Computed values

| Compound | Space group | System | Method | Remark | WF [eV] | experiment |
|---|---|---|---|---|---|---|
| (001)-oriented RhPt2Pd8 surface | C2/m | 11.8-Å-thick slab | PBEsol | - | 5.05 | - |
| TaMoS2Se2 | Pmc21 | sheet, 1-layer | SG4 | doubtful | 5.60 | - |
| Mo2SSeTe2 | - | Cl replacing Se in a sheet, 1 out of 6 | r2SCAN+D3(BJ)-ATM | doubtful | 4.03 | - |
| YTaN2 | P63/mmc | (11-20) surface, 7.9 Å film | PBEsol | - | 3.27 | - |
| (10-10)-oriented FeNi2 surface | P-62m | 17.6-Å-thick slab | r2SCAN | - | 4.78 | - |
| (110)-oriented TaMoN surface | P4/nmm | 10.8-Å-thick slab | HSE12s | - | 3.75 | - |
| AA-stacked graphite (carbon) | - | sheet, 2 layers thick | LDA | - | 4.64 | C (P63/mmc): work function = 4.8 eV (film, 7 layers, Kelvin probe force microscopy in ultra-high vacuum) |
| Zr6CuTe2 | P-62m | (10-10) surface, 6.6 Å film | r2SCAN+SOC | - | 3.57 | - |
| (11-20)-oriented Co6PdNi surface | P3m1 | 6.3-Å-thick slab | PBEsol | - | 4.61 | - |
| (110)-oriented Sc2NiAl surface | P4/mmm | 4.5-Å-thick slab | PBEsol | - | 3.55 | - |
| (010)-oriented Ti5WGe2Si2 surface | Cmmm | 6.5-Å-thick slab | PBEsol | - | 3.93 | - |
| (101)-oriented Pt4Pd5Ge4 surface | I4/m | 3.7-Å-thick slab | PBEsol | - | 4.73 | - |
| Ni3Si4 | C2/m | (010) surface, 3.6 Å film | PBEsol | - | 4.87 | - |
| ZrNCl (zirconium nitride chloride) | - | O replacing N in a sheet, 1 out of 8 | PBEsol | doubtful | 4.16 | - |
| (101)-oriented NbAu2Zn3 surface | P4/mmm | 11.1-Å-thick slab | PBEsol | - | 4.77 | - |
| (110)-oriented Sc3Te4 surface | C2/m | 11.6-Å-thick slab | r2SCAN | - | 4.17 | - |
| (010)-oriented Au2Ag6Sb surface | Immm | 4.3-Å-thick slab | r2SCAN+rVV10 | doubtful | 4.12 | - |
| (110)-oriented ordered Ta0.8Nb0.2Mo surface | P4/mmm | 9.0-Å-thick slab | vdW-DF2 | - | 4.27 | - |
| (110)-oriented Sr3Mg2 surface | P4/mmm | 11.8-Å-thick slab | HISS | - | 2.76 | - |
| (010)-oriented Nb2Te3 surface | P21/m | 7.2-Å-thick slab | r2SCAN+SOC | - | 4.95 | - |
| (010)-oriented Ca6O5F surface | C2/m | 5.1-Å-thick slab | r2SCAN+D3(BJ) | - | 2.38 | - |
| (110)-oriented Ti2Pd2GaSb surface | I-42d | 8.5-Å-thick slab | N12 | - | 3.76 | - |
| (100)-oriented CrB-type titanium monoboride surface | - | 4.9-Å-thick slab | rMS-RPBEl | - | 3.70 | - |
| HfTi2Te6 | - | sheet | WC | - | 5.01 | - |